We ran r2SCAN+U on MnTeO4 [P21/c] and found that its 2p orbital population per O atom (occupied states) is 5.0 and its centre of gravity of the occupied O 2p states with respect to the top of the valence band is -4.03 eV.

When Rb2KHfOF5 [I4mm] is calculated with r2SCAN meta-GGA, the electron eff. mass (ab plane) is 0.54 m₀ and the electron effective mass along c is 0.53 m₀.

When Y2PdZn3Al4 [P-4m2] is calculated with r2SCAN meta-GGA, the interband contribution to ε2 at 3 eV is 14 and the interband contribution to ε2 at 5 eV is 7.5.

When B1 YS is calculated with r2SCAN meta-GGA, the DOS at the Fermi level is 0.45 per eV per atom.

We ran r2SCAN meta-GGA on MgRh6Ge3P [P-6m2] and found that its DOS at the Fermi level is 0.38 per eV per atom.

We ran r2SCAN meta-GGA on LaPd2Au3 [P6/mmm] and found that its shear modulus is 45.2 GPa, its Young's modulus of elasticity is 122 GPa, its Poisson's ratio (μ) is 0.35, its volumetric mass density is 13.1 g cm⁻³, its bulk modulus B is 132 GPa and its universal anisotropic index is 0.18.

We ran r2SCAN+U+rVV10 on Cr(NH3)3Br3 [P-1] and found that its 3d orbital population per Cr atom (occupied states) is 4.3, its centre of gravity of the occupied Cr 3d states with respect to the top of the valence band is -1.88 eV, its 2p orbital population per N atom (occupied states) is 4.3, its centre of gravity of the occupied N 2p states with respect to the top of the valence band is -5.66 eV, its 1s orbital population per H atom (occupied states) is 0.5 and its centre of gravity of the occupied H 1s states with respect to the top of the valence band is -6.80 eV.

When Pd6CuAl [P4/mmm] is calculated with r2SCAN meta-GGA, the interband contribution to ε2 at 3 eV is 9.7 and the interband contribution to ε2 at 5 eV is 6.3.

We ran r2SCAN+rVV10 on Fr5AgCl4 [I4/mmm] and found that its 4d orbital population per Ag atom (occupied states) is 10, its centre of gravity of the occupied Ag 4d states with respect to the top of the valence band is -3.55 eV, its 3p orbital population per Cl atom (occupied states) is 5.8 and its centre of gravity of the occupied Cl 3p states with respect to the top of the valence band is -3.40 eV.

We ran r2SCAN shifted to the HSE06 gap on Cs2CO3 [Pnma] and found that its absorption threshold for vertical transitions at α = 1 μm⁻¹ is 6.15 eV, its calculated offset of the absorption onset above the band gap is 1.37 eV, its absorption threshold for vertical transitions at α = 10 μm⁻¹ is 7.24 eV, its direct-transition absorption coefficient α(589 nm) is 0.00 per μm and its ideal PCE at 0.5 μm absorber thickness (direct transitions only) is 0.0 %.

We ran r2SCAN+rVV10 on Tl3PuSb2S6 [P-1] and found that its me* at 12° from the (010) plane normal is 0.34 m₀, its electron effective mass at 9° from the c axis is 0.47 m₀ and its effective mass mn* for electrons 15° away from the a axis is 0.58 m₀.

When Rh4Ir3Zn [C2/m] is calculated with r2SCAN meta-GGA, the Bader volume averaged over Rh sites is 13.7 Å3, the Bader volume averaged over Ir sites is 15.3 Å3 and the Bader volume averaged over Zn sites is 10.1 Å3.

We ran HSE06 hybrid DFT on YTaO4 [Cmc21] and found that its calculated direct gap Eg^dir is 5.40 eV, its calculated fundamental gap including spin–orbit effects is 5.14 eV and its calculated spin-orbit-corrected direct band-gap energy is 5.36 eV. Measurements on YTaO4 (C2/c) find a band gap of 5.0 eV (transmittance). Measurements on YTaO4 (P2/c) find an optical gap of 5.1 eV (at an unstated temperature, from absorption and luminescence, on a powder).

When Nb5O9 [P-1] is calculated with r2SCAN meta-GGA, the orbital-resolved DOS at EF for Nb 4d (eV⁻¹ per Nb atom) is 0.42 and the orbital-resolved DOS at EF for O 2p (eV⁻¹ per O atom) is 0.038.

We ran r2SCAN meta-GGA on TiPd8Zn2 [C2/m] and found that its abs. cross section per particle volume (small sphere in water, 400–700 nm) is 12 μm²/μm³ and its abs. cross section per particle volume (small sphere in water, 700–1350 nm) is 3.3 μm²/μm³.

We ran r2SCAN meta-GGA on GaNb2F11 [Ibam] and found that its 4s orbital population per Ga atom (occupied states) is 1.9, its centre of gravity of the occupied Ga 4s states with respect to the top of the valence band is -0.74 eV, its 4p orbital population per Ga atom (occupied states) is 0.3, its centre of gravity of the occupied Ga 4p states with respect to the top of the valence band is -4.79 eV, its 4d orbital population per Nb atom (occupied states) is 2.2 and its centre of gravity of the occupied Nb 4d states with respect to the top of the valence band is -5.77 eV.